formula & space group & case & functional & remark & result & measured \\
\hline
Ti$_{2}$In$_{2}$N & R$\bar{3}$m & (10$\bar{1}$1) surface plane, slab thickness = 10.8 Å & vdW-DF2 & doubtful: it includes the strain energy of another functional's geometry & surface energy 1.12 J/m2 & - \\
Zr$_{6}$PdIn & I4/mmm & (1 0 0) surface plane, slab thickness = 11.0 Å & DFT-PBEsol & - & near-Fermi-level density of states (DOS, window half-width ≈ 0.2 eV) 1.230 states/eV per atom & - \\
ScFeC2 & P4/nmm & (100) surface, 6.6 Å film & DFT-HSE06 & doubtful: the k-mesh, or the interpolation on it, may be too coarse & work function Φ 3.45 eV & - \\
MgPt$_{4}$PdSb & P4/mmm & neutral vacancy on the Pt sublattice, 28 atoms per supercell & LAK & - & near-Fermi-level density of states (DOS, window half-width ≈ 0.4 eV) 0.393 states/eV per atom & - \\
Ba$_{2}$Ag$_{6}$In & P$\bar{3}$m1 & (10$\bar{1}$0) surface plane, slab thickness = 10.9 Å & BLYP & - & calculated VBM–CBM gap 0.00 eV & - \\
cubic BaF$_{2}$ & Fm$\bar{3}$m & - & DFT-HSE06 & - & calculated VBM–CBM gap 8.74 eV & band gap = 10.5 eV \\
SrPtWO$_{6}$ & P312 & - & DFT-HSE06 & - & volume per atom 14.1 Å³ per atom & - \\
Zr$_{2}$VN$_{2}$ & C2/m & (1 1 0) surface plane, slab thickness = 4.1 Å & DFT-r2SCAN & - & calculated VBM–CBM gap 0.00 eV & - \\